Experimentally, unstrained GaSe (hexagonal, P63/mmc) has an electron mass of 0.5 m_e (in the basal plane). Within PBE+D3(BJ), 2H beta-GaSe (+2.4% biaxial strain in the (0001) plane, other dimensions held) is found to have a CBM effective mass of 0.08 m0.

Within LDA, H4 K1 Na1 Pd1 [I-4m2, #119] (on the lattice of NaAgPdH4) is found to have a computed Eg^dir of 2.339 eV.

Within PBE+D3(BJ), Pt1 S1 Te1 [P-6m2, #187] is found to have a crystal density of 9.541 g/cm³, a ⟨dNN⟩ of 2.593 angstrom, a unit-cell parameter a of 3.592 angstrom, a lattice parameter c of 11.05 angstrom and a mean distance d_avg of the 6 nearest atoms from the Pt site of 2.593 angstrom.

Within PBEsol, Cs3 Nb1 O8 [I-42m, #121] (remark: doubtful) is found to have a directionally averaged hole effective mass (harmonic mean) of 4.481 m0.

In experiments on BAs (F-43m), the volume is 13.63 Å³/atom (diffraction). cubic BAs [F-43m, #216] was studied in PBE+D3, where its cell volume per atom equals 13.7 Å³/atom.

An atomically thin sheet of S4 Sn1 Zr1 (+1.5% uniaxial strain in its plane, at right angles to a shortest lattice vector) was studied in PBEsol, where its min. optical phonon freq. at Γ (imag. as negative) equals 26.40 1/cm.

Within MS2, perovskite SrCoO3 (no spin) (remark: doubtful) is found to have a density of states within about 0.4 eV of the Fermi energy of 0.926 states/eV per atom.

Within PET-MAD-S 1.6 (machine-learned potential), Cd1 O2 Zn1 [R3m, #160] (-1.5% biaxial strain in the (10-10) plane) is found to have a cell volume per atom of 13.7 Å³/atom.

Within PBE, an atomically thin sheet of Br1 Cu1 (on the lattice of CuI) is found to have a CBM effective mass of 0.43 m0.

Within r²SCAN, Na2SO4-III is found to have a computed Eg^dir of 6.181 eV.

Within PBEsol, RuTiS4 [Cmmm] (at 7.5 GPa) is found to have a cell volume per atom of 17.0 Å³/atom.

As1 Cl1 Cu2 [P3m1, #156] was studied in PBE, where its min. optical phonon freq. at Γ (imag. as negative) equals 55.04 1/cm.

Ca2 H6 Ru1 [Fm-3m, #225] was studied in PBEsol, where its Hill shear modulus equals 43.96 GPa, its Young's modulus E in the Hill approximation equals 106.5 GPa, its C11 equals 129.9 GPa, its C12 equals 27.30 GPa and its C44 equals 39.65 GPa.

Within PBEsol, SnSiGe2 [R3m] (-2.4% uniaxial strain along [0001]) is found to have a unit-cell parameter a of 4.138 angstrom, a lattice parameter c of 39.57 angstrom, a crystal density of 4.960 g/cm³, a ⟨dNN⟩ of 2.459 angstrom, a shortest center-to-vertex distance in the Sn coordination polyhedron of 2.566 angstrom and a maximum first-shell bond length around tin of 2.614 angstrom.

Within PET-OMat-S (machine-learned potential), HfNbAs4 [Cm] is found to have a formation energy of -0.55 eV atom⁻¹.

Al1 Ga2 P3 [I-4m2, #119] was studied in GFN1-xTB (tight binding), where its bulk modulus equals 70 GPa.

Within GFN1-xTB (tight binding), Ge2 Si1 [P3m1, #156] is found to have a computed Eg of 0.26 eV.

HfZrO4 [Cmmm] (+2% uniaxial strain along [100]) was studied in HSE06@PBE, where its computed Eg^dir equals 5.528 eV.

hexagonal YAlO3 [P63/mmc] was studied in rSCAN (remark: doubtful: it includes the strain energy of another functional's geometry), where its relative energy vs. the Pm-3m polymorph equals -6.39 meV per atom.

Mo1 Nb3 S8 [Cm, #8] (+2.4% biaxial strain in the (100) plane) was studied in PBE, where its density of states within about 0.4 eV of the Fermi energy equals 0.530 states/eV per atom.

Within PBEsol, Cl1 Mg2 P1 [R3m, #160] (remark: without LO-TO splitting) is found to have an ω_max(Γ) of 395 1/cm.

Within PBEsol, O3 Sr1 Zr1 [Imma, #74] is found to have a CBM effective mass of 0.61 m0.

Within PBE+D3(BJ), Mo3 S6 Se2 Ta1 [Pm, #6] is found to have a formation energy of -0.96 eV atom⁻¹.

Within MACE-MPA-0 (machine-learned potential), Hf1 O6 Sr2 Zr1 [Amm2, #38] is found to have a cell volume per atom of 14.6 Å³/atom.

Experimentally, unstrained Cs6OCl4 (R-3c) has a volume of 38.18 Å³/atom (diffraction). Cs6OCl4 [R-3c] (+2% biaxial strain in the (0001) plane) was studied in MACE-MPA-0 (machine-learned potential), where its cell volume per atom equals 42.0 Å³/atom.

Within GW (G0W0 from PBE), Hf1 O4 Sn1 [Cmmm, #65] is found to have a computed Eg^dir of 4.002 eV.

Ga3 In1 S2 Se2 [P3m1, #156] was studied in MACE-MPA-0+D3(BJ) (machine-learned potential), where its Hill shear modulus equals 22.35 GPa, its Young's modulus E in the Hill approximation equals 55.60 GPa, its C11 equals 85.72 GPa, its C12 equals 27.90 GPa, its C13 equals 13.79 GPa and its C33 equals 55.08 GPa.

C3 Mn17 Sm2 [R-3m, #166] was studied in PBE (remark: 4f levels left out), where its computed gap between occupied and unoccupied bands at the sampled k-points (may overestimate the band gap, reported as 0 below 0.1 eV) equals 0.00 eV.

Within PET-MAD-S 1.6 (machine-learned potential), C1 N2 Ta2 W1 [Pm, #6] (-2.4% biaxial strain in the (010) plane) is found to have an elastic strain energy of 27.04 meV per atom and a mean in-plane normal stress in the tension-positive convention of -15.72 GPa.

Within GW (G0W0 from PBE), Al1 In1 Sb2 [P3m1, #156] is found to have a computed Eg^dir of 1.050 eV.

As measured, unstrained NbN (P63/mmc) has a volume of 10.55 Å³/atom (diffraction). Within PBEsol, delta′-NbN (-3% biaxial strain in the (11-20) plane) is found to have a cell volume per atom of 10.0 Å³/atom.

Within PW91, a sheet of MoTe2 (+4.5% uniaxial strain in its plane, at right angles to a shortest lattice vector) is found to have a CBM depth below vacuum of 3.91 eV.